First-principles data

crystal; space group; system; functional; remark; volume per atom [Å^3/atom]; experimental value
Cu₃Zn₄; I4/mmm; under uniaxial strain of +1.5% in the [110] direction; PBEsol; -; 13; -
Ag₂V₃TiZr₆; Cmcm; -; r2SCAN; "not the ground state; doubtful"; 20; -
chalcopyrite magnesium silicon nitride; I4̄2d; under biaxial strain of -1.2% in the (001) plane; PET-OMAD-S (machine-learned potential); -; 11; -
Pb₂GeO₄ (lead orthogermanate); I4/mmm; -; r2SCAN; -; 14; -
PbGe₃SSe₃; Cm; under uniaxial strain of -1.5% in the [010] direction; HSE06; -; 24; -
ZnRh₃La₂; R3̄m; -; PBEsol; -; 18; -
Sc₃As₂Se; C2/m; Immm-ordered; PBEsol; -; 20; -
AlIrO₄; Cmmm; -; MACE-MPA-0 (machine-learned potential); -; 10; -
MgNb3Ir2NiIn2; Amm2; -; PBEsol; -; 16; -
ilmenite nickel(II) titanate; -; under uniaxial strain of -2% in the [0001] direction; HSE06; -; 10; unstrained NiTiO3 (R-3): volume = 10.08 Å³/atom (diffraction)
GaB3N4; Imm2; -; PET-OMAD-S+D3(BJ) (machine-learned potential); -; 10; -
Hg2SiTe4; I-42m; -; mBEEF; -; 35; -